Computed values

[DFT-LDA] Sr4ZnCdP2As2 [Pm]: average volume per atom = 27 Å^3/atom
[Hartree-Fock] rhombohedral NaRhO2 [R3m]: average volume per atom = 11 Å^3/atom [expt.: NaRhO2 (R-3m): volume 10.75 Å³/atom (diffraction)]
[PET-OMAD-S (machine-learned potential)] A15 Zr3Au: average volume per atom = 20 Å^3/atom [expt.: volume 20.64 Å³/atom (diffraction)]
[N12] orthorhombic TiCuB [Cmcm]: average volume per atom = 11 Å^3/atom
[hybrid DFT (HSE06)] tetragonal LaPdIrGe2 [I-4m2]: average volume per atom = 19 Å^3/atom
[MACE-MPA-0+D3(BJ) (machine-learned potential)] tetragonal CsLiZnSe2 [I-4m2]: average volume per atom = 25 Å^3/atom
[DFT (PBEsol)] tetragonal ordered HgSn0.5Si0.5Bi2 [I-4]: average volume per atom = 36 Å^3/atom
[mBEEF] tetragonal Na2BaSiSe4 [I-42m]: average volume per atom = 28 Å^3/atom
[DFT (r2SCAN)] monoclinic WGeSi [C2/m]: average volume per atom = 14 Å^3/atom
[hybrid DFT (HSE06)] orthorhombic HfSc3Co2 [Fmm2]: average volume per atom = 18 Å^3/atom
[DFT (r2SCAN)] orthorhombic BaSn2O3 [Imma]: average volume per atom = 22 Å^3/atom
[HISS] tetragonal Mg2ScSn [P4/mmm], at 4 GPa: average volume per atom = 20 Å^3/atom